{"compound": "TiSe2", "space_group": "Pbcn", "method": "r²SCAN", "average volume per atom [A^3/atom]": 22.1, "measured": "TiSe2 (P-3m1): volume = 21.80 Å³/atom (diffraction)"}
{"compound": "V3GaO8", "space_group": "Cm", "system": "-3.6% uniaxial strain along [010], other dimensions held", "method": "r²SCAN", "net magnetic moment μ [μB per atom]": 0.17}
{"compound": "NaMg3ZnPAs2", "space_group": "Pmm2", "method": "HSE", "theoretical lowest direct band-gap energy E_dir [eV]": 1.681}
{"compound": "Ge3HfO8", "space_group": "P2/m", "method": "GGA-PBEsol", "B0 [GPa]": 230}
{"compound": "Ca2AlCoO5", "space_group": "P1", "method": "HSE", "remark": "not the ground state; doubtful: it includes the strain energy of another functional's geometry", "enthalpy of mixing ΔH_mix from the Ima2 end members Ca2Al2O5 and Ca2Co2O5 [meV per atom]": -4.717}
{"compound": "Mo2Ti3Mn", "space_group": "R-3m", "system": "at the lattice parameters of Ta2Ti3Mn", "method": "GGA-PBEsol", "lowest q = 0 optical phonon frequency ν_opt (minus sign if imaginary) [cm-1]": 20.16}
{"compound": "Cs2OsO2F4", "space_group": "C2/m", "method": "GGA-PBEsol", "remark": "doubtful", "static dielectric constant κ": 8.6}
{"compound": "Li3Tl2Br5", "space_group": "C2/m", "system": "+0.5% (001) biaxial strain", "method": "r²SCAN", "average volume per atom [A^3/atom]": 28.0}
{"compound": "Pb4GeSn3", "space_group": "P-43m", "method": "BLYP", "lowest q = 0 optical phonon frequency ν_opt (minus sign if imaginary) [cm-1]": 22.90}
{"compound": "cubic CdO2", "space_group": "Pa-3", "method": "r²SCAN", "theoretical density [g cm⁻³]": 6.331, "average nearest-neighbour interatomic distance [Å]": 1.770, "unit-cell edge length a [Å]": 5.331, "mean bond length between the Cd site and its 6 nearest neighbours [Å]": 2.315, "measured": "a = 5.313 Å (cubic)"}
{"compound": "AsSeBr", "space_group": "R3m", "method": "rev-vdW-DF2", "remark": "doubtful", "mean phonon thermal conductivity κph at a temperature of 300 K [W/m-K]": 3.385, "in-plane (⊥ c) lattice thermal conductivity at 300 K [W/m-K]": 4.611, "c-axis phonon thermal conductivity κph at T = 300 K [W/m-K]": 0.934, "average κL at 300 K (isotopically pure) [W/m-K]": 3.406}
{"compound": "Cd2Si2AsN3", "space_group": "C2", "method": "DFT-LDA", "theoretical band gap [eV]": 0.25}
{"compound": "GaAl3N3P", "space_group": "Cm", "system": "+3% biaxial strain in the (010) plane", "method": "r²SCAN", "remark": "without LO-TO splitting", "highest optical phonon frequency at Γ [cm-1]": 638}
{"compound": "wurtzite InP", "space_group": "P6_3mc", "system": "-0.75% [1-100] uniaxial strain", "method": "r²SCAN", "avg. transverse strain εT [%]": 0.196}
{"compound": "TaW2MoN4", "space_group": "Pmm2", "method": "PET-MAD-S 1.6 (machine-learned potential)", "heat of formation [eV/atom]": -0.52}
{"compound": "Nb3Cu", "space_group": "Cmmm", "method": "r²SCAN", "aggregate shear-wave velocity VS [km/s]": 2.366, "ΘD (elastic) [K]": 312.1}
{"compound": "Y2HfNbSi2", "space_group": "P-4m2", "method": "GGA-PBEsol", "stiffness matrix element C33 [GPa]": 191.2, "stiffness matrix element C44 [GPa]": 56.82, "direction-averaged Drude plasma frequency [eV]": 2.684, "ab-plane unscreened plasma frequency [eV]": 2.904, "intraband plasma frequency ωp (E ∥ c) [eV]": 2.179, "direction-averaged resistivity scaling figure of merit (ρ0λ) [10⁻¹⁶ Ω m²]": 21.72}
{"compound": "IrPtCu", "space_group": "P4/nmm", "method": "GGA-PBEsol", "B0 [GPa]": 262}
{"compound": "LuSbO4", "space_group": "C2/c", "method": "GGA-PBEsol", "average volume per atom [A^3/atom]": 11.9}
{"compound": "ZrTe", "space_group": "P-6m2", "method": "r²SCAN", "average volume per atom [A^3/atom]": 24.3, "measured": "volume = 23.63 Å³/atom (diffraction)"}
{"compound": "CuCdGaS3", "space_group": "Cm", "method": "HSE", "average volume per atom [A^3/atom]": 21.0}
{"compound": "Zr2Cu2GeSiSb2", "space_group": "P-4m2", "system": "on the lattice of Zr2Cu2GeSiAs2", "method": "MN12-SX", "DOS within ~0.2 eV of EF [states/eV per atom]": 0.111}
{"compound": "In6NP4As", "space_group": "P3m1", "method": "rev-vdW-DF2", "theoretical band gap [eV]": 0.00}
{"compound": "CoFe2Cu2", "space_group": "P2/m", "method": "EAM (force field)", "B0 [GPa]": 129}
{"compound": "ZrMo2O8", "space_group": "Pmn21", "system": "-1% uniaxial strain along [010]", "method": "HSE", "theoretical band gap [eV]": 4.62}
{"compound": "MoAl2", "space_group": "Cmmm", "method": "SevenNet-l3i5 (machine-learned potential)", "average volume per atom [A^3/atom]": 15.2}
{"compound": "CdI2-type SiS2", "space_group": "P-3m1", "system": "+0.5% uniaxial strain along [11-20]", "method": "r2SCAN+D3(BJ)", "strain-induced change in total energy [meV per atom]": 0.268, "uniaxial stress (tension positive) [GPa]": 1.017}
{"compound": "LaScNi2Sn2", "space_group": "P-3m1", "system": "shear strain of +2.25% between the [11-20] and [0001] directions", "method": "GGA-PBEsol", "lowest q = 0 optical phonon frequency ν_opt (minus sign if imaginary) [cm-1]": 89.10}
{"compound": "Li2Cu", "space_group": "P4/mmm", "system": "at the lattice parameters of Ag2Cu", "method": "WC", "DOS within ~0.2 eV of EF [states/eV per atom]": 0.383}
{"compound": "Al3PAs2", "space_group": "I-4m2", "method": "PBEsol+D3(BJ)", "lowest q = 0 optical phonon frequency ν_opt (minus sign if imaginary) [cm-1]": 84.75}
{"compound": "MgZn2Ge3As6", "space_group": "C2", "method": "r²SCAN", "mean bond length between the Mg site and its 4 nearest neighbours [Å]": 2.543}
{"compound": "MgMoTeO6", "space_group": "P312", "method": "PBEsol+SOC", "hole eff. mass (directional harmonic avg.) [m₀]": 1.196}